Simulation summary

- MoCu (Pmma): OFR2 mean atomic volume 13.5 Å^3/atom
- Pb3ZnSTe3 (R3m), on the lattice of Cd3ZnSTe3: HSE06 (remark: doubtful: a control may not isolate what it is meant to, or may not be quite as described) threshold energy for strong absorption (10 per micrometer) 1.036 eV, R(589 nm) 43.49 %, refractive index at a wavelength of 589 nm 4.271, imaginary part of the refractive index at 589 nm 1.565, refractive index at a wavelength of 193 nm 1.223, imaginary part of the refractive index at 193 nm 2.236
- C18H4F4N4S4 (P-1): LDA (remark: doubtful) effective mass of electrons 2.83 mₑ
- Mg2SnHg2Te5 (R3m): OFR2 electronic DOS in a window of about ±0.2 eV centered on the Fermi energy 0.199 states/eV per atom
- Zn3Se2Te (P3m1): HSEsol effective mass of electrons 0.12 mₑ
- WSe2F2 (Cmcm): HLE17 calculated minimum vertical band gap 0.989 eV
- ZrSeTe (C2/m), +0.8% uniaxial strain along [010]: r2SCAN+D3(BJ) electronic DOS in a window of about ±0.2 eV centered on the Fermi energy 0.064 states/eV per atom, strain energy per atom 0.437 meV/atom, uniaxial normal stress (compression negative) 0.680 GPa
- Hf3AuN (Pm-3m), +2% biaxial strain in the (110) plane: OFR2 electronic DOS in a window of about ±0.2 eV centered on the Fermi energy 0.555 states/eV per atom, strain energy per atom 11.70 meV/atom, half-trace of the in-plane stress tensor (compression negative) 5.785 GPa
- CdAuF5 (P-1), -1.5% biaxial strain in the (001) plane: PBEsol mean atomic volume 16.3 Å^3/atom
- Sc2GeO4 (Fd-3m): PBEsol mean atomic volume 12.9 Å^3/atom
- Lu5FeAg4 (P4/mmm): r²SCAN (remark: doubtful: it includes the strain energy of another functional's geometry) E_form -0.20 eV/atom
- Pt4GeTe5 (R-3m): r²SCAN E_form -0.16 eV/atom
- SrRuFeO6 (P-31c), -3% biaxial strain in the (0001) plane: HSE06 calculated band gap 1.87 eV
- ZrCd2 (I41/amd): PBEsol E_form -0.12 eV/atom
- Sn4Zn2S3Se3 (C2/m), at 6 GPa: r²SCAN longest S–neighbour distance in the first coordination sphere 2.845 angstrom, volumetric strain -9.696 %
- C16H11ClO (P1), +1.5% uniaxial strain along [010]: r2SCAN+D3(BJ) mean atomic volume 9.9 Å^3/atom; vs lab value: unstrained C16H11ClO (P1): volume = 10.22 Å³/atom (100 K, diffraction)
- PuAu5 (P6/mmm): SCAN+rVV10 magnetic moment per atom 0.97 μ_B/atom
- Hf2Sn3Te10 (P-3m1): rev-vdW-DF2 electronic DOS in a window of about ±0.4 eV centered on the Fermi energy 0.455 states/eV per atom
- MgAgCl3 (R-3): PET-OMAD-S (machine-learned potential) isotropic shear modulus μ (Hill approximation) 7.96 GPa, E_Hill 22.51 GPa, C11 66.48 GPa, C12 39.75 GPa, C13 34.47 GPa, C33 51.82 GPa
- Pt2Zn4GaSi (P-6): PET-MAD-S 1.6 (machine-learned potential) E_form -0.43 eV/atom
- Ag2CoSnS4 (I-4), +0.5% biaxial strain in the (001) plane: HSE06 calculated band gap 2.03 eV
- Ru6Al5Pb (Cmmm): r²SCAN electronic DOS in a window of about ±0.4 eV centered on the Fermi energy 0.700 states/eV per atom
- PdZn2Al (P63/mmc): r²SCAN mean atomic volume 15.3 Å^3/atom
- Lu3IrCo2 (P-3m1), on the lattice of Sc3IrCo2: PBEsol average nearest-neighbour interatomic distance 2.662 angstrom, mean first-shell distance at the Lu site 2.839 angstrom